How well do first-principles methods describe BaNd2ZnO5 (I4/mcm)?

Volume
- experiment: 14.72 Å³/atom (diffraction)
- calculated, HSE06+D3: 14.22 Å³/atom
- calculated, r2SCANh: 14.64 Å³/atom
- calculated, BLYP: 15.67 Å³/atom
- calculated, HSEsol: 14.26 Å³/atom
- calculated, DFT (LDA): 13.98 Å³/atom
- calculated, PBE+D3: 14.71 Å³/atom
- calculated, DFT-PBEsol: 14.41 Å³/atom
- calculated, DFT-HSE06: 14.68 Å³/atom
- calculated, B3LYP: 15.23 Å³/atom
- calculated, PBE0: 14.68 Å³/atom
- calculated, DFT-PBE: 15.06 Å³/atom
- calculated, DFT-r2SCAN: 14.72 Å³/atom
- calculated, revPBE+D3: 14.74 Å³/atom
- calculated, revPBE: 15.41 Å³/atom

Static dielectric constant
- experiment: 22.6 (ceramic, at 8.9 GHz)
- calculated, DFT-PBE: 31.5
- calculated, revPBE: 36.8
- calculated, DFT-PBEsol: 26.2
- calculated, B3LYP: 30
- calculated, DFT-r2SCAN: 24.3
- calculated, DFT-HSE06: 26.3
- calculated, BLYP: 37.5
- calculated, r2SCAN+D4: 23.6
- calculated, HSE06+D3: 22.1
- calculated, r2SCANh: 23.3
- calculated, PBE0: 25.8
- calculated, r2SCAN+D3: 23
- calculated, DFT (LDA): 23.3
- calculated, HSEsol: 23.2

Lattice constant c
- experiment: 11.537 Å
- experiment: 11.548 Å (diffraction)
- experiment: 11.546 Å (tetragonal, x-ray powder Rietveld refinement)
- experiment: 11.542 Å (300 K, neutron and synchrotron X-ray powder diffraction)
- calculated, DFT-HSE06: 11.56 Å
- calculated, revPBE: 11.76 Å
- calculated, DFT-PBEsol: 11.5 Å
- calculated, r2SCAN+D3: 11.52 Å
- calculated, r2SCAN+rVV10: 11.52 Å
- calculated, DFT-r2SCAN: 11.56 Å
- calculated, r2SCAN+D4: 11.53 Å
- calculated, r2SCANh: 11.54 Å
- calculated, PBE0: 11.56 Å
- calculated, DFT-PBE: 11.67 Å
- calculated, B3LYP: 11.69 Å
- calculated, PBE+D3: 11.58 Å
- calculated, DFT (LDA): 11.37 Å
- calculated, BLYP: 11.82 Å